DFT results

crystal	symmetry	theory	remark	result	observed
pyrite-type manganese diselenide	-	RPBE	in its own antiferromagnetic order	magnetic moment 0.0 μB/atom	MnSe2 (P-3m1): saturation moment per atom = 1.3 μB (monolayer, film, approximate, MBE-grown on GaSe-seeded GaAs)
LiMgVO4	No. 63	HSE06+D3	-	calculated least direct gap 5.36 eV	band gap = 3.43 eV (powder, UV-Vis diffuse reflectance)